Within DFT-LDA, C4H4Cl2 (P-1) is found to have an average electron effective mass of 1.49 mₑ.
LiTiSe2 (P-3m1) (at 4 GPa) was studied in GGA-PBEsol, where its bulk modulus equals 78 GPa.
LiAgAl2Se4 (I-4) was studied in HISS, where its elastic tensor component C13 equals 42.69 GPa, its elastic tensor component C33 equals 64.65 GPa, its elastic tensor component C44 equals 29.48 GPa, its isotropic Poisson ratio (VRH) equals 0.317, its polycrystalline longitudinal sound velocity equals 4.277 km/s and its polycrystalline transverse sound velocity equals 2.216 km/s.
Rh2Pt4In7Sn (Pm) (ε_[100] = -0.8%, uniaxial) was studied in HSE12, where its density of states N(E) averaged over approximately EF ± 0.4 eV equals 0.360 states/eV per atom.
Within GGA-PBEsol, CrWN2 (Cm) (-1.5% biaxial strain in the (001) plane) is found to have a density of states N(E) averaged over approximately EF ± 0.4 eV of 0.474 states/eV per atom, a highest spin moment of any atom of 1.954 μ_B, an E(ε) − E(0) of 8.608 meV atom⁻¹ and a mean in-plane stress (negative in compression) of -10.02 GPa.
TaRu (Imma) was studied in RPA@r²SCAN, where its formation energy per atom equals -0.26 eV atom⁻¹.
Within r2SCAN meta-GGA, GaS (gallium(II) sulfide) (P6_3/mmc) (starting prototype: NiAs) is found to have a mean carrier speed at the Fermi energy of 7.657 10⁵ m/s.
AgAu3Bi4O8 (R-3m) was studied in GGA-PBEsol, where its formation energy per atom equals -0.70 eV atom⁻¹.
Within GGA-PBEsol, Cs2SnBr4I2 (I4/mmm) is found to have an atomic volume of 38.0 Å^3/atom.
Within GGA-PBEsol, TaW6Co (P4/mmm) (remark: without LO-TO splitting) is found to have a maximum zone-center phonon frequency (no LO-TO splitting) of 220 cm-1.
In4GaYN6 (P3) was studied in DFT-LDA (remark: doubtful: it includes the strain energy of another functional's geometry), where its formation energy per atom equals -0.51 eV atom⁻¹.
Within PBEsol+D3(BJ), SrMg4Ge3 (P4/mmm) is found to have a density of states N(E) averaged over approximately EF ± 0.2 eV of 0.194 states/eV per atom.
Ir8Pt (I4/mmm) was studied in GGA-PBEsol (remark: without LO-TO splitting), where its maximum zone-center phonon frequency (no LO-TO splitting) equals 198 cm-1.
Within r²SCAN+D3(BJ), HgTe (P3221) is found to have a mass density of 8.721 g/cm^3, a mean nearest-neighbour (NN) spacing of 2.723 Å, an a of 4.580 Å, a lattice constant c of 10.32 Å and an average distance from the Te site to its 2 nearest neighbors of 2.723 Å. When HgTe (sphalerite, F-43m) is measured, the density is 8.0855 g/cm³ (298 K, X-ray density).
Within r2SCAN meta-GGA, FeCo (R-3m) (remark: doubtful: it relaxed to a cell whose proportions differ from the given one's by over 8%) is found to have an atomic volume of 11.5 Å^3/atom. Measurements on FeCo (Pm-3m) find a volume of 11.66 Å³/atom (diffraction).
CsTaSb2O8 (C2/m) was studied in r2SCAN meta-GGA (remark: doubtful: two programs disagree under PBEsol), where its optical constant k at λ = 193 nm equals 0.917.
Au2AlGaSSe3 (P1) was studied in GGA-PBEsol, where its polycrystalline transverse sound velocity equals 1.500 km/s and its θD from the mean sound velocity equals 175.7 K.
Within r2SCAN meta-GGA, Hf2Fe6B (Fm-3m) is found to have a formation energy per atom of 0.03 eV atom⁻¹.
Within r2SCAN meta-GGA, Nb2SiC (P6_3/mmc) (-1% biaxial strain parallel to (0001)) is found to have an atomic volume of 13.8 Å^3/atom.
ZrNbC (P-3m1) (at 2.5 GPa) was studied in r2SCAN meta-GGA, where its a equals 3.203 Å, its lattice constant c equals 20.78 Å, its mass density equals 7.056 g/cm^3, its mean nearest-neighbour (NN) spacing equals 2.235 Å, its shortest C–X distance (X in the first shell) equals 2.194 Å and its longest C bond length in the first coordination shell equals 2.299 Å.
NaAg2PS4 (I-42m) was studied in r²SCAN+D3(BJ), where its atomic volume equals 21.8 Å^3/atom.
Within CHGNet 0.3.0 (machine-learned potential), ZnTl3AsSe4 (P1) (-1% biaxial strain parallel to (001)) (remark: doubtful: it relaxed to a cell whose proportions differ from the given one's by over 8%) is found to have an E(ε) − E(0) of 0.149 meV atom⁻¹ and a mean in-plane stress (negative in compression) of -0.094 GPa.
Within SevenNet-l3i5 (machine-learned potential), Pd3CoPtNi5 (Pm) (under biaxial strain of +3% in the (001) plane, other dimensions fixed) is found to have an E(ε) − E(0) of 29.65 meV atom⁻¹ and a mean in-plane stress (negative in compression) of 11.22 GPa.
Cd7Al (Fm-3m) was studied in HSE06 hybrid DFT, where its polycrystalline longitudinal sound velocity equals 3.214 km/s, its polycrystalline transverse sound velocity equals 1.649 km/s and its θD from the mean sound velocity equals 197.1 K.
KGaTe2 (I-42d) was studied in r2SCAN meta-GGA, where its formation energy per atom equals -0.81 eV atom⁻¹.
Within HSE06 hybrid DFT, Hg2Zn3Se4Te (R3m) (at 6 GPa) is found to have an atomic volume of 24.5 Å^3/atom.
Within DFT-LDA, fluorite-type cobalt disilicide is found to have a bulk modulus of 202 GPa. In the lab, CoSi2 (Fm-3m) shows a bulk modulus of 158 GPa (298 K, 660 A film on Si(100), from fitted C11 and C12, Brillouin scattering).
Within PET-OMat-S (machine-learned potential), Ti4Co5Al (P4/mmm) (remark: without LO-TO splitting) is found to have a maximum zone-center phonon frequency (no LO-TO splitting) of 371 cm-1.
C5H5ClIAs (P2_1/m) (at 3 GPa) was studied in HSE06+D3(BJ), where its calculated E_gap equals 2.96 eV.
SnGe2SeTe2 (Cm) (ε_[010] = -0.75%, uniaxial) was studied in PET-OMAD-S (machine-learned potential), where its atomic volume equals 26.2 Å^3/atom.
Within HSE06 hybrid DFT, Ni4AgSn2Sb (I4/mmm) (remark: doubtful: the k-mesh, or the interpolation on it, may be too coarse) is found to have a density of states N(E) averaged over approximately EF ± 0.2 eV of 0.415 states/eV per atom.
Al6Sn5 (R-3c) was studied in LMBJ (remark: doubtful: the gap is so narrow that the bands may be inverted), where its directionally averaged hole effective mass (harmonic mean) equals 0.104 mₑ.